{"compound": "GaAl3N4", "space_group": "P3m1", "system": "+1.6% uniaxial strain along [0001]", "method": "DFT-PBEsol", "remark": "without LO-TO splitting", "highest zone-center phonon frequency [cm⁻¹]": 794}
{"compound": "YSc2GaN4", "space_group": "P2/m", "method": "DFT-PBEsol", "remark": "without LO-TO splitting", "highest zone-center phonon frequency [cm⁻¹]": 657}
{"compound": "CdMg2N2", "space_group": "P-3m1", "method": "PET-OMat-S (machine-learned potential)", "remark": "without LO-TO splitting", "highest zone-center phonon frequency [cm⁻¹]": 484}
{"compound": "CdHgSeTe", "space_group": "P3m1", "system": "-0.5% uniaxial strain along [0001]", "method": "DFT-PBEsol", "remark": "without LO-TO splitting", "highest zone-center phonon frequency [cm⁻¹]": 162}
{"compound": "wurtzite lithium chloride", "system": "strained +1.5% in shear between [0001] and [11-20]", "method": "DFT-PBEsol", "remark": "without LO-TO splitting", "highest zone-center phonon frequency [cm⁻¹]": 373, "observed": "LiCl (Fm-3m): highest zone-centre phonon 201 cm⁻¹ (film, far-infrared transmission)"}
{"compound": "omega-phase titanium", "system": "biaxially strained by +0.8% in the (11-20) plane", "method": "GFN1-xTB (tight binding)", "remark": "without LO-TO splitting", "highest zone-center phonon frequency [cm⁻¹]": 280}
{"compound": "beta-silicon nitride", "system": "at 10 gigapascals", "method": "DFT-PBEsol", "remark": "without LO-TO splitting", "highest zone-center phonon frequency [cm⁻¹]": 1087, "observed": "Si3N4 (P63/m) at ambient pressure: highest zone-centre phonon 1047 cm⁻¹ (Raman)"}
{"compound": "rock-salt TaC", "space_group": "Fm-3m", "system": "-3% biaxial strain in the (001) plane, other dimensions held", "method": "PET-OMat-S (machine-learned potential)", "remark": "without LO-TO splitting", "highest zone-center phonon frequency [cm⁻¹]": 606}
{"compound": "WMoN2", "space_group": "#25", "method": "MACE-MPA-0 (machine-learned potential)", "remark": "without LO-TO splitting", "highest zone-center phonon frequency [cm⁻¹]": 631}
{"compound": "NbSiC2", "space_group": "#156", "method": "MACE-MPA-0 (machine-learned potential)", "remark": "without LO-TO splitting", "highest zone-center phonon frequency [cm⁻¹]": 528}
{"compound": "SnSi3C2Ge2", "space_group": "#38", "method": "PET-OMAD-S (machine-learned potential)", "remark": "without LO-TO splitting", "highest zone-center phonon frequency [cm⁻¹]": 721}
{"compound": "zinc germanium nitride (ZnGeN2)", "space_group": "#156", "system": "+2.4% uniaxial deformation along [11-20]", "method": "PET-OMAD-S (machine-learned potential)", "remark": "without LO-TO splitting", "highest zone-center phonon frequency [cm⁻¹]": 748, "observed": "unstrained ZnGeN2 (Pna21): highest zone-centre phonon 785.9 cm⁻¹ (single crystal, polarized micro-Raman)"}
{"compound": "CoNiCu2", "space_group": "#99", "method": "SevenNet-l3i5 (machine-learned potential)", "remark": "without LO-TO splitting", "highest zone-center phonon frequency [cm⁻¹]": 352}
{"compound": "ferroelectric CDP", "system": "biaxially strained by -2.4% in the (001) plane", "method": "DFT-PBEsol", "remark": "without LO-TO splitting", "highest zone-center phonon frequency [cm⁻¹]": 2142, "observed": "unstrained CsH2PO4 (P21): highest zone-centre phonon 2680 cm⁻¹ (80 K, Raman)"}
{"compound": "β-cobalt aluminide", "system": "with the lattice vectors of CoFe", "method": "DFT-PBEsol", "remark": "without LO-TO splitting", "highest zone-center phonon frequency [cm⁻¹]": 358}
{"compound": "stannous oxide (SnO)", "system": "2D slab, biaxial in-plane strain ε = +0.5%", "method": "DFT-PBE", "remark": "doubtful: the differences between the cells may be largely numerical noise or rounding; without LO-TO splitting", "highest zone-center phonon frequency [cm⁻¹]": 555}